Simulation summary

Formula	Symmetry	Case	Method	Remark	Result	observed
Cu2InAlTe4(100) surface	I-42m, no. 121	6.1 Å film	hybrid DFT (HSE06)	-	electron affinity 3.52 eV	-
LiI(110) surface	Fm-3m, no. 225	8.4 Å film	sX-LDA	-	theoretical smallest direct gap 4.241 eV	bulk LiI (Fm-3m): band gap = 6.4 eV
trirutile-type MgBi2O6(001) surface	-	14.7 Å film	MVS	-	electron affinity 6.02 eV	-
Ga7AlP4As4	P3m1, no. 156	Ge incorporated on the As sublattice (site 4 of 4), 25% Ge	DFT (r2SCAN)	-	theoretical gap between filled and empty levels 0.000 eV	-
Nb2W2Mo(010) surface	Fmm2, no. 42	4.5 Å film	hybrid DFT (HSE06)	-	density of states within about 0.2 eV of the Fermi level 0.832 states/eV per atom	-
CdAs2	P41212, no. 92	-	DFT (LDA)	doubtful: it includes the strain energy of another functional's geometry	formation energy 0.00 eV/atom	CdAs2 (I4122): formation enthalpy = -23.4 kJ/mol (by electromotive force measurements)
In5AlN5As	P1, no. 1	neutral In vacancy (site 3 of 5), 24-atom cell, from the pure elements	r2SCAN+D3(BJ)	doubtful: it includes the strain energy of another functional's geometry	formation energy 5.34 eV	-
Co2NiGa	P4/mmm, no. 123	-	SCAN+rVV10	-	density of states within about 0.4 eV of the Fermi level 0.713 states/eV per atom; spin polarisation near the Fermi level -61.35 %; largest spin moment on one atom 1.631 μB	-
Cu3Au-type VPt3	-	Ta incorporated on the Pt sublattice, 1 in 24	DFT (r2SCAN)	-	lattice constant a 3.910 Å; mean distance from the doped site to its 12 nearest neighbours 2.764 Å; change in volume per atom 0.902 %	-
Sr7Ag3	P63mc, no. 186	Li incorporated on the Ag sublattice, 8.33% Li	hybrid DFT (HSE06)	-	density of states within about 0.4 eV of the Fermi level 0.736 states/eV per atom	-
WMo2SSe5	Cm, no. 8	-	HSE06+D3	-	lattice constant a 16.86 Å; lattice constant b 3.244 Å; lattice constant c 6.785 Å; density 7.471 g/cm³; mean distance to the nearest neighbour 2.468 Å; β of the conventional cell 105.9 °	-
Ta2AgPd3Cu2	I4/mmm, no. 139	-	N12	doubtful	energy of mixing from TaAg2Cu and TaPd2Cu in the P4/mmm structure 2.573 meV/atom	-
Cd2Zn3Hg3S2Te6	C2, no. 5	-	PBEsol+D3	doubtful: it includes the strain energy of another functional's geometry	formation energy -0.25 eV/atom	-
Mo2ZnO4	P-1	neutral Zn vacancy, 42-atom cell, from the pure elements	r2SCAN+SOC	doubtful: it includes the strain energy of another functional's geometry	formation energy 0.47 eV	-
HfZr2TiN4(010) surface	C2/m, no. 12	4.7 Å film	AM05	-	work function 2.71 eV	-
In4AlP2As3	Cm	(010) surface, 6.3 Å film	hybrid DFT (HSE06)	-	electron affinity 4.41 eV	-
Ti3MoAl2(10-10) surface	P-3m1, no. 164	15.4 Å film	DFT (PBEsol)	-	density of states within about 0.2 eV of the Fermi level 0.676 states/eV per atom	-
SrNbO3	R-3m	-	DFT (PBEsol)	-	volume 13.0 Å³/atom	SrNbO3 (Pnma): volume = 13.07 Å³/atom (diffraction)
Ca2Pt7GaP3	I-4m2, no. 119	neutral antisite Ga on the Pt sublattice (site 1 of 4), 26-atom cell	WC	-	density of states within about 0.4 eV of the Fermi level 0.367 states/eV per atom	-
CoAlCl6	C2	-	r2SCAN+rVV10	-	volume 21.0 Å³/atom	-
Pb3SSe2(010) surface	C2/c, no. 15	12.8 Å film	SevenNet-l3i5 (machine-learned potential)	-	surface energy 0.25 J/m2	-
ordered InSe0.125S0.875	Pm, no. 6	Cl incorporated on the S sublattice (site 4 of 7), 1 in 14	DFT (r2SCAN)	-	substitution energy 0.51 eV	-
ordered Ir2Te1.25S1.75	P1, no. 1	-	PET-OMAD-S+D3(BJ) (machine-learned potential)	-	formation energy -0.20 eV/atom	-
Sr4AsP3F4	Cm, no. 8	-	MS1	-	density of states within about 0.4 eV of the Fermi level 0.153 states/eV per atom	-